Simulation summary

We ran DFT-PBE on cubic PbTiO3 in Pm-3m and found that its GH is 95.26 GPa, its modulus of elasticity (Hill average) is 243.2 GPa, its C11 is 292.0 GPa, its C12 is 125.9 GPa and its C44 is 104.4 GPa. Experimentally, it has a C11 of 234 GPa (cubic paraelectric, 783 K) and a C44 of 62 GPa (cubic paraelectric, 783 K). Experimentally, PbTiO3 (P4mm) has a Young's modulus of 81 GPa (298 K). We ran DFT-PBE on Ga₂LaO₆Y in Fm3̄m, no. 225 and found that its calculated Eg^dir is 2.948 eV. When a nanosheet of Cl₃Ga₄N₃ (uniaxial strain εxx = +2%, x ∥ shortest lattice vector) is calculated with PET-OMat-S+D3(BJ) (machine-learned potential), the strain energy is 4.114 meV atom⁻¹ and the in-plane uniaxial stress (+ tensile, − compressive) is 2.417 N/m. When FeNi in Pm3̄m, no. 221 (P = 7.5 GPa) is calculated with EAM (force field), the volume per atom is 11.0 Å³/atom. Experimentally, FeNi (P4/mmm) at ambient pressure has a volume of 11.49 Å³/atom (diffraction). When PtNi in R-3m (on the lattice of PtCu) is calculated with WC, the near-Fermi-level density of states (DOS, window half-width ≈ 0.2 eV) is 1.587 states/eV per atom, the avg. Fermi velocity vF is 3.124 10⁵ m/s, the spin polarisation near the Fermi level is -68.01 % and the maximum local spin moment is 0.820 μ_B. As measured, unstrained Ni0.5Pt0.5 (alloy, Fm-3m) has an ordered moment of 0.28 μB (for Ni, magnetic diffuse neutron scattering). We ran DFT-r2SCAN on β-Cu2HgI4 in I-42m (+2.4% biaxial strain in the (100) plane, other dimensions held) and found that its hole eff. mass (directional harmonic avg.) is 0.554 m_e and its average in-plane stress (tensile positive) is 0.886 GPa. When Re₄S₃Se₃Te₂ in Pm, no. 6 is calculated with DFT (LDA), the near-Fermi-level density of states (DOS, window half-width ≈ 0.4 eV) is 0.315 states/eV per atom. We ran DFT-PBEsol on Fe₃Li₃O₈Pd in R3̄m, no. 166 and found that its net spin moment is 0.97 μB per atom. When sigma-Ni2P2O7 in P21/c (+2% biaxial strain in the (001) plane) is calculated with DFT-PBE (remark: not the ground state), the maximum local spin moment is 1.661 μ_B. When tetragonal rutile O₂Sn ((001) in-plane biaxial strain of -1%) is calculated with DFT-PBE (remark: without LO-TO splitting), the maximum zone-center phonon frequency (no LO-TO splitting) is 723 cm⁻¹. Experiment gives unstrained O2Sn (P42/mnm) a highest zone-centre phonon of 781 cm⁻¹ (Raman). We ran DFT-PBEsol on CuRh in P6̄m2, no. 187 ((0001) in-plane biaxial strain of -1%) and found that its lattice parameter a is 2.598 Å, its c is 4.293 Å, its density is 11.02 g/cc, its mean distance to the closest neighbouring atom is 2.598 Å, its shortest bond length from Rh to its first coordination sphere is 2.598 Å and its largest Rh–ligand distance in the first coordination shell is 2.619 Å. When Al₂As₂InP in I4̄m2, no. 119 (P = 1 GPa) is calculated with DFT-PBE, the electron effective mass m* is 0.12 m_e. We ran r2SCAN+rVV10 on N₄Nb₂TaZr in R3̄m, no. 166 (P = 12 GPa) and found that its near-Fermi-level density of states (DOS, window half-width ≈ 0.2 eV) is 0.360 states/eV per atom. When Ba3Sn2TiO9 in P4/mmm (+0.8% biaxial strain in the (100) plane) is calculated with DFT-r2SCAN, the c is 12.35 Å, the density is 6.727 g/cc, the mean distance to the closest neighbouring atom is 2.196 Å, the shortest bond length from Sn to its first coordination sphere is 2.037 Å, the largest Sn–ligand distance in the first coordination shell is 2.112 Å and the out-of-plane strain ε⊥ for the (100) orientation is -0.512 %. When Co₉MoTa₂ in R3m, no. 160 is calculated with LAK, the near-Fermi-level density of states (DOS, window half-width ≈ 0.4 eV) is 0.754 states/eV per atom. When O₆PbRe₂ in R3̄m, no. 166 is calculated with DFT-PBE, the volume per atom is 13.6 Å³/atom. When CaO₃Ru in Cmcm, no. 63 is calculated with DFT-PBEsol, the volume per atom is 10.9 Å³/atom. In experiments on CaO3Ru (Pnma), the volume is 11.29 Å³/atom (diffraction). We ran DFT-PBE on Al₂GaO₆Sc in R3, no. 146 and found that its total (electronic + ionic) dielectric constant is 15.1. When Mo₃Nb in R3̄m, no. 166 is calculated with DFT-PBEsol, the near-Fermi-level density of states (DOS, window half-width ≈ 0.2 eV) is 0.488 states/eV per atom, the avg. Fermi velocity vF is 7.509 10⁵ m/s, the free-carrier plasma energy averaged over all directions is 7.575 eV, the basal-plane Drude plasma energy ħω_p is 7.478 eV, the free-carrier plasma energy in the c direction is 7.766 eV and the bulk resistivity × MFP, directional mean is 7.976 10⁻¹⁶ Ω m². We ran GFN1-xTB (tight binding) on B4N3As in Pmm2 (-0.5% biaxial strain in the (100) plane) and found that its strain energy is 0.865 meV atom⁻¹ and its average in-plane stress (tensile positive) is -3.659 GPa. We ran PET-MAD-S 1.6 (machine-learned potential) on MoNbSe4 in P-6m2 (remark: doubtful: it includes the strain energy of another functional's geometry) and found that its enthalpy of formation is -0.84 eV per atom. We ran PET-MAD-S 1.6 (machine-learned potential) on SSn in Pnma, no. 62 ((100) in-plane biaxial strain of +1.5%) and found that its volume per atom is 25.8 Å³/atom. Experiment gives unstrained SSn (Pnma) a volume of 24.54 Å³/atom (diffraction). When Fe₃Sb₈Tm₄ in I222, no. 23 is calculated with DFT-PBE, the lattice parameter a is 6.144 Å, the b-axis length is 6.160 Å and the c is 18.53 Å. We ran DFT-PBEsol on PbZrO3 in P4mm (on the lattice of PbTiO3) and found that its calculated E_gap is 2.09 eV. When Al₃Ga₂InN₆ in Cm, no. 8 (P = 4 GPa) is calculated with DFT-PBE, the electron effective mass m* is 0.22 m_e. When Ga₂InO₆Sc in R3, no. 146 is calculated with GW (G0W0 from PBE), the calculated E_gap is 3.99 eV. When Ga5B2N7 in R3m is calculated with PET-OMat-S (machine-learned potential), the bulk modulus K is 198 GPa. When ordered BeTe₀.₂₅Se₀.₇₅ in P4̄3m, no. 215 is calculated with DFT-PBEsol, the lowest zone-center optical phonon frequency (negative if imaginary) is 116.0 cm⁻¹, the mean electronic dielectric constant ε∞ is 6.535, the orientationally averaged refractive index in the long-wavelength limit is 2.556 and the optical anisotropy Δn (ne − no) is 0.000. When Cd₅HgS₆ in P3m1, no. 156 (under +2.25% shear between [0001] and [112̄0]) is calculated with HSE06@PBE, the calculated Eg^dir is 1.543 eV. When CrMoN₂ in P3̄m1, no. 164 (P3̄m1 ordering, 12% unlike pairs) is calculated with DFT-r2SCAN (remark: doubtful: it includes the strain energy of another functional's geometry), the relative energy vs. the P3m1 ordering with 12% heteroatomic pairs is 1.045 meV atom⁻¹. We ran LDA (VWN) on Ba₂NbO₆Ru in P4/mmm, no. 123 ((110) in-plane biaxial strain of +1.5%) and found that its near-Fermi-level density of states (DOS, window half-width ≈ 0.2 eV) is 0.456 states/eV per atom, its spin polarisation near the Fermi level is -1.56 % and its maximum local spin moment is 0.208 μ_B. We ran PET-MAD-S 1.6 (machine-learned potential) on C₆HfNbTa₄ in P3m1, no. 156 and found that its enthalpy of formation is -0.80 eV per atom.